With optB88-vdW, we obtain for W2Re2Se7Te (space group Pm) a formation energy of -0.25 eV/atom.

With PBE, we obtain for CoPt$_7$Si$_8$ (space group Pm) a volume of 14.9 Å³/atom.

With PET-OMAD-S+D3(BJ) (machine-learned potential), we obtain for Ga3As2P (space group I-4m2) a volume of 21.1 Å³/atom.

With GFN1-xTB (tight binding), we obtain for a sheet of PtSe2 (+1.5% biaxial strain in its plane) a calculated smallest direct gap of 1.121 eV.

Calculations on a sheet of HfZr2S6 (+3% uniaxial strain in its plane, at right angles to a shortest lattice vector) with PBE yield an electron affinity of 5.30 eV.

Calculations on AgCu3O2 (space group R-3m) with PBEsol yield a density of 6.615 g/cm³, a mean distance to the nearest neighbour of 1.896 Å, a lattice constant a of 5.588 Å and a mean distance from the Ag site to its 2 nearest neighbours of 2.189 Å.

Calculations on CoNi$_3$SiGe$_3$ (space group Pm) with PBEsol yield a formation energy of -0.43 eV/atom.

Calculations on bismuth telluride chloride (space group P6$_3$mc) with PET-MAD-S 1.6+D3(BJ) (machine-learned potential) yield a formation energy of -0.73 eV/atom. Experiment gives it a formation enthalpy of -0.571 eV per atom (give or take 0.023, at 298 K, from vapour pressures).

With LDA, we obtain for NiAs-type NiTe (space group P63/mmc) (-1.5% biaxial strain in the (0001) plane) (remark: without LO-TO splitting) a highest zone-center phonon frequency of 209 cm-1.

With PBE+D3(BJ), we obtain for NbWS$_2$Se$_2$ (space group P$\bar{6}$m2) (under an applied pressure of 1 GPa) a density of states within about 0.2 eV of the Fermi level of 0.478 states/eV per atom.

Calculations on GdGa$_2$AlO$_6$ (space group R3) with r2SCAN+D3(BJ) yield a largest spin moment on one atom of 6.753 μB.

With LDA, we obtain for Mg$_3$CuO$_4$ (space group Pm$\bar{3}$m) ((001) biaxial strain, ε = +0.5%) a calculated band gap of 0.00 eV.

With revPBE, we obtain for GeSi$_5$ (space group C2/m) (uniaxial [010] strain of +2%, laterally clamped) a calculated band gap of 0.50 eV.

With PBEsol, we obtain for Ba$_2$SrZr$_3$O$_9$ (space group Pmm2) a density of 5.973 g/cm³, a mean distance to the nearest neighbour of 2.223 Å, a lattice constant a of 4.162 Å, a lattice constant b of 12.48 Å, a lattice constant c of 4.174 Å and a mean distance from the Zr site to its 6 nearest neighbours of 2.084 Å.

With PBE+U, we obtain for Gd$_3$Rh$_2$Ga$_2$ (space group Pbcm) a net magnetic moment of 3.10 μB/atom.

With PBE, we obtain for K2MgHfO4 (space group C2/m) (+2% uniaxial strain along [001], other dimensions held) an energy relative to the unstrained cell of 2.711 meV/atom and a uniaxial stress, positive in tension of 3.013 GPa.